First-principles data

TiMo3Se7Te (P1, No. 1), sulfur atom occupying a selenium lattice site (S(Se)) (site 3 of 7), 1/14 substitution / PET-MAD-S 1.6 (machine-learned potential) (remark: doubtful: it includes the strain energy of another functional's geometry) / energy of substitution -0.29 eV
V5MoFe2 (I4/mmm, No. 139) / r2SCAN / cell parameter a 5.865 angstrom / c-axis length 5.848 angstrom
SrCaNI (R-3m, No. 166), (11-20)-oriented surface, 5.8-Å-thick slab / PBEsol / surface energy σ 0.66 J/m²
FeCo3Ga4 (P4/mmm, No. 123), tin atom occupying a gallium lattice site (Sn(Ga)) (next to 4 Co and 4 Fe), 1/16 substitution / r2SCAN (remark: doubtful) / DOS within ~0.4 eV of E_F 0.469 states/eV per atom / spin polarisation near the Fermi level -17.47 % / cell spin magnetic moment 12.34 Bohr magnetons / highest spin moment of any atom 2.642 Bohr magnetons
W3MoS6Se2 (Imm2, No. 44), tellurium atom occupying a selenium lattice site (Te(Se)), 1/4 substitution / LDA (remark: doubtful: it includes the strain energy of another functional's geometry) / energy of substitution 0.98 eV
Rb2CuAuCl2Br4 (I4/mmm, No. 139), (100)-oriented surface, 7.4-Å-thick slab / HISS / theoretical energy band gap 1.85 eV
Ti3Al (P63/mmc), Zn substituting for Ti, 1 in 18 / r2SCAN / cell parameter a 5.749 angstrom / c-axis length 4.617 angstrom / ⟨d_NN⟩ (dopant site, 12-fold coordination) 2.850 angstrom / volume change per atom -0.681 %
ordered TiIn0.5Ga0.5 (P4/mmm, No. 123), neutral indium vacancy (V(In)), 32 atoms per supercell / r2SCAN+D3(BJ)-ATM / DOS within ~0.4 eV of E_F 0.753 states/eV per atom
AgZn2AlSe4 (I-42m, No. 121), (100)-oriented surface, 14.4-Å-thick slab / PBEsol / E_vac − E_CBM 4.80 eV
La5As4Bi (R-3m, No. 166), (11-20)-oriented surface, 6.5-Å-thick slab / r2SCAN / E_vac − E_F 3.39 eV
scheelite-type ScVO4 (I4_1/a, No. 88), platinum atom occupying a vanadium lattice site (Pt(V)), 1/4 substitution / SCAN+rVV10 / cell spin magnetic moment 1 Bohr magnetons / highest spin moment of any atom 0.423 Bohr magnetons
FeGa3 (P4_2/mnm, No. 136), hafnium atom occupying a gallium lattice site (Hf(Ga)) (2-fold site), 1/24 substitution / r2SCAN (remark: doubtful) / cell parameter a 6.302 angstrom / c-axis length 6.316 angstrom / ⟨d_NN⟩ (dopant site, 2-fold coordination) 2.545 angstrom / volume change per atom 0.924 %
IrRhP4 (Pc, No. 7) / rSCAN / cell volume per atom 15.2 Å³/atom
Al5NP4 (I-4, No. 82) / r2SCAN / E_f -0.84 eV/atom
Sr2OTe (Cmcm, No. 63), (110)-oriented surface, 12.2-Å-thick slab / HISS / theoretical energy band gap 2.71 eV
ordered Bi2S1.5Te1.5 (Cm, No. 8), neutral antisite sulfur on the tellurium sublattice (S(Te)) (site 2 of 3), 30-atom supercell, elemental reference states / r2SCAN+rVV10 (remark: doubtful: it includes the strain energy of another functional's geometry) / E_form -0.24 eV
Ni2PtAg5 (Cmmm, No. 65) / PBEsol / E_f 0.16 eV/atom
Ba8Pt3S (R-3m, No. 166) / PET-OMAD-S (machine-learned potential) / Voigt–Reuss–Hill shear modulus 18.81 GPa / Young's modulus E in the Hill approximation 43.46 GPa / elastic modulus C11 32.91 GPa / elastic modulus C12 12.58 GPa / elastic modulus C13 4.49 GPa / elastic modulus C33 92.79 GPa
Sc8As4SbPSe2 (C2/m, No. 12) / r2SCAN / DOS within ~0.4 eV of E_F 0.295 states/eV per atom / enthalpy of mixing ΔH_mix from the P2/m end members Sc4As2PSe and Sc4As2SbSe 10.29 meV atom⁻¹
Y3Zr2N4 (P-3m1, No. 164), niobium atom occupying a zirconium lattice site (Nb(Zr)), 1/8 substitution / r2SCAN+rVV10 / energy of substitution 1.62 eV
HfNb2Mo8 (C2/m, No. 12), (001)-oriented surface, 6.9-Å-thick slab / PBEsol / DOS within ~0.2 eV of E_F 1.045 states/eV per atom
Ti2WCu (P4/mmm, No. 123), (110)-oriented surface, 8.9-Å-thick slab / EAM (force field) / surface energy σ 1.74 J/m²
Pd2NiAu (R-3m, No. 166), (10-10)-oriented surface, 7.9-Å-thick slab / PBEsol / net spin moment 0.33 μ_B/atom
Ti5In, film with its surfaces parallel to the (010) planes, roughly 12 angstroms thick / PBEsol / DOS within ~0.2 eV of E_F 1.645 states/eV per atom
Y2Si3Ge3 (C2/m) / BEEF-vdW / DOS within ~0.4 eV of E_F 0.352 states/eV per atom
Zr5C3Sn2 (C2/m, No. 12), boron atom occupying a carbon lattice site (B(C)) (site 2 of 2), 1/9 substitution / r2SCAN / DOS within ~0.4 eV of E_F 0.279 states/eV per atom
Cd2Hg3STe4 (Cm, No. 8), (010)-oriented surface, 9.0-Å-thick slab / r2SCAN / ⟨d_NN⟩ 2.670 angstrom / geometric slab thickness excluding atomic radii 7.568 angstrom / shortest interatomic distance d_min 2.470 angstrom
Sr4Zn (Pm-3m, No. 221), gallium atom occupying a zinc lattice site (Ga(Zn)), 1/8 substitution / HSE06 / DOS within ~0.4 eV of E_F 1.118 states/eV per atom
BeZnS2 (I-42d, No. 122), neutral zinc vacancy (V(Zn)), 32-atom supercell, elemental reference states / r2SCAN / E_form 4.34 eV
SrTe (P6_3/mmc, No. 194), (10-10)-oriented surface, 4.0-Å-thick slab / GW (G0W0@r2SCAN) / theoretical energy band gap 4.01 eV; vs experimental value: bulk SrTe (Fm-3m): smallest direct gap 3.6 eV (optical spectroscopy)
VSn4S5Se5 (P3m1, No. 156), neutral lithium interstitial (Li(i)), 45 atoms per supercell / HSE06+D3(BJ) / DOS within ~0.4 eV of E_F 0.143 states/eV per atom / spin polarisation near the Fermi level 30.93 %
ordered Hg0.5Mg0.5Te (R3m, No. 160), (11-20)-oriented surface, 4.6-Å-thick slab / WC / theoretical E_g^dir 2.227 eV